LaRu2P2 (space group I4/mmm, no. 139)
functional: GGA-PBEsol
volume: 17.1 Å³/atom

wurtzite InP (space group P63mc)
functional: GGA-PBEsol
volume: 25.4 Å³/atom
measured: InP (F-43m): volume = 25.41 Å³/atom (diffraction)